Sc6Co2NiPt3 [I4mm, No. 107] | DFT (PBEsol) | average DOS within approximately ±0.4 eV of the Fermi level: 0.609 states/eV per atom | spin polarisation in the vicinity of the Fermi level: 1.40 % | Hill shear modulus: 47.07 GPa | VRH Young's modulus: 126.7 GPa | Γ-point frequency of the computational cell's topmost phonon branch: 294.3 cm-1 | max. atomic spin moment m_s: 0.655 μ_B
Cu3Ni3Sn2 [Fmmm], +1.5% biaxial strain in the (100) plane | DFT (PBEsol) | V/N: 13 A^3/atom
ordered PtSe1.5Te0.5 [P3m1, No. 156], at 0.5 GPa | r2SCAN+D3(BJ) | average DOS within approximately ±0.2 eV of the Fermi level: 0.262 states/eV per atom
LaZrZn6 [P-6m2, No. 187] | DFT (PBEsol) (remark: without LO-TO splitting) | top zone-centre optical mode: 206 cm-1
YRh2PtB [P4/mmm, No. 123] | r2SCAN-L | V/N: 15 A^3/atom
r-BN, at 1 GPa | hybrid DFT (HSE06) | calculated minimum direct band gap: 6.131 eV [observed: BN (hexagonal (layered), P63/mmc): smallest direct gap 6.42 eV (film, 300 K, photocurrent excitation spectroscopy)]
Pd4Ga [Cmmm, No. 65], on the lattice of Pd4Si | DFT (PBEsol) | average DOS within approximately ±0.2 eV of the Fermi level: 0.537 states/eV per atom
Cu2CdIn2Se3S2 [Cm, No. 8] | HISS | V/N: 24 A^3/atom
Rb2SeBr4I2 [C2/m, No. 12] | DD-r2SCANH | calculated minimum direct band gap: 2.884 eV
ZrTaRh2 [P4/mmm] | DFT (PBEsol) | Debye temperature derived from elastic moduli: 263.3 K
ordered LaRuGe0.5Si0.5 [P4mm, No. 99] | DFT (r2SCAN) | average DOS within approximately ±0.2 eV of the Fermi level: 0.723 states/eV per atom | orientationally averaged unscreened plasma frequency: 3.371 eV | ab-plane unscreened plasma frequency: 3.165 eV | free-carrier plasma energy in the c direction: 3.750 eV | ⟨ρλ⟩ (orientational average): 15.50 10⁻¹⁶ Ω m² | ρ_0λ within the basal plane: 17.36 10⁻¹⁶ Ω m²
CsNaZn2P2 [P-3m1] | DFT (PBEsol) (remark: doubtful) | mean high-frequency relative permittivity: 9.068 | long-wavelength index of refraction (isotropic average): 3.011